Simulation summary

GGA-PBEsol run on reidite (ZrSiO4) (I41/a), +2.4% biaxial strain in the (001) plane finished: mean atomic volume = 10.0 Å3/atom; vs lab value: unstrained ZrSiO4 (I41/a): volume = 9.81 Å³/atom (diffraction)